First-principles data

At the HISS level, AgIn₅Te₈ (space group P4̄2m) shows a calculated HISS band gap of 1.35 eV and a calculated excess of the smallest direct bandgap over the fundamental bandgap at the HISS level of 0.00 eV. When AgIn5Te8 (P-42m) is measured, the band gap is 1.11 eV (optical).
At the HISS level, Cu₂CdSnSeS₃ (space group Cm) shows a calculated HISS band gap of 1.43 eV and a calculated excess of the smallest direct bandgap over the fundamental bandgap at the HISS level of 0.00 eV.
At the HISS level, Zn3MoN4 (space group Pmn21) shows a calculated HISS band gap of 3.79 eV and a calculated excess of the smallest direct bandgap over the fundamental bandgap at the HISS level of 0.27 eV.
At the HISS level, zinc-blende aluminium arsenide shows a calculated HISS band gap of 2.38 eV and a calculated excess of the smallest direct bandgap over the fundamental bandgap at the HISS level of 1.03 eV. When AlAs (F-43m) is measured, the band gap is 2.16 eV (298 K).
At the HISS level, rock-salt ZnS (space group Fm-3m) shows a calculated HISS band gap of 1.12 eV and a calculated excess of the smallest direct bandgap over the fundamental bandgap at the HISS level of 2.86 eV. Experiment gives ZnS (zinc blende, F-43m) a band gap of 3.7 eV.
According to HISS, K₂ZnSnTe₄ (space group I4̄2m) has a calculated HISS band gap of 1.58 eV and a calculated excess of the smallest direct bandgap over the fundamental bandgap at the HISS level of 0.32 eV.
At the HISS level, Sr2PbO4 (space group Cmce) shows a calculated HISS band gap of 3.19 eV and a calculated excess of the smallest direct bandgap over the fundamental bandgap at the HISS level of 0.02 eV. In experiments on Sr2PbO4 (orthorhombic Pbam), the band gap is 1.75 eV (powder, 300 K, UV-Vis diffuse reflectance).
According to HISS, ZnGa₄As₄S (space group R3m) has a calculated HISS band gap of 1.87 eV and a calculated excess of the smallest direct bandgap over the fundamental bandgap at the HISS level of 0.00 eV.
According to HISS, copper magnesium tin sulfide (space group I4̄2m) has a calculated HISS band gap of 2.03 eV and a calculated excess of the smallest direct bandgap over the fundamental bandgap at the HISS level of 0.00 eV. Measurements on it find a band gap of 1.6 eV.
According to HISS, GaSiS₃ (space group P3̄1m) has a calculated HISS band gap of 2.60 eV and a calculated excess of the smallest direct bandgap over the fundamental bandgap at the HISS level of 0.42 eV.
At the HISS level, AgMgGaTe3 (space group C2221) shows a calculated HISS band gap of 2.06 eV and a calculated excess of the smallest direct bandgap over the fundamental bandgap at the HISS level of 0.00 eV.